Computed values

GaIn3Sr2O8 (R-3m, No. 166) was studied in r2SCAN+rVV10 (remark: doubtful), where its hole effective mass (harmonic mean over directions) equals 1.901 m_e.
Within PBEsol+DMFT, CoNiCu3 (Imm2) (at 20 GPa) is found to have a highest long-lived on-site d-electron moment in the paramagnetic (PM) phase of 0.928 Bohr magnetons, a max. instantaneous d moment of 1.556 Bohr magnetons and a QP mass enhancement of 2.332.
Within DFT (r2SCAN), IrCoNi4Al6 (I4mm) is found to have an elastic constant C33 of 253.9 GPa, an elastic constant C44 of 139.2 GPa, a Poisson's ratio (Voigt–Reuss–Hill average) of 0.302, a longitudinal sound velocity vl (polycrystalline) of 6.399 km/s, a transverse elastic wave velocity in the polycrystal of 3.407 km/s and a ΘD (elastic) of 494.9 K.
Within hybrid DFT (HSE06), CdErCsTe3 (Cmcm, No. 63) (-0.75% uniaxial strain along [001]) is found to have a maximum atom-resolved spin moment of 3.004 Bohr magnetons.
Within rVV10, C3H12BN (R3m, No. 160) is found to have a volume per atom of 7.6 Å³ per atom. Experimentally, it has a volume of 8.25 Å³/atom (150 K, diffraction).
Y3NiAg2 (P4/mmm) was studied in M11-L, where its theoretical VBM–CBM gap equals 0.00 eV.
Within hybrid DFT (HSE06), Pd2TiZrSi2 (R3m, No. 160) (+1.6% biaxial strain in the (11-20) plane) is found to have a strain along the (11-20) plane normal of -1.328 %.
Within GW (G₀W₀@r2SCAN), PtSnHfS6 (P3m1, No. 156) (on the lattice of HfSnPtSe6) is found to have a theoretical minimum direct band gap of 2.294 eV.
Within DFT-PBEsol, YHfNO2 (I212121) (at 5 GPa) is found to have an effective mass of electrons of 0.53 m_e.
Ge6SnSi3C6 (Pm, No. 6) (+1% biaxial strain in the (001) plane) was studied in TASK, where its hole effective mass (harmonic mean over directions) equals 0.341 m_e.
Within DFT (r2SCAN), Mg2Hg3Zn2Se7 (R3m) is found to have a volume per atom of 26.6 Å³ per atom.
ZnAg2La4Mg (R-3m, No. 166) was studied in vdW-DF2, where its theoretical VBM–CBM gap equals 0.00 eV.
Within DFT-PBEsol, Pd6AuCu2Sn3 (Pmmm) is found to have a volume per atom of 15.5 Å³ per atom.
Within DFT (r2SCAN), Nb6Ta (I4/mmm, No. 139) (+0.8% biaxial strain in the (001) plane) is found to have a volume per atom of 18.1 Å³ per atom.
cubic GeTe (Fm-3m) (at 2 GPa) was studied in hybrid DFT (HSE06) (remark: doubtful), where its theoretical VBM–CBM gap equals 0.29 eV. Experimentally, GeTe (distorted rock salt, R3m) at ambient pressure has a band gap of 0.6 eV.
La4GeZrO10 (Amm2) was studied in MACE-MPA-0 (machine-learned potential), where its heat of formation equals -3.20 eV atom⁻¹.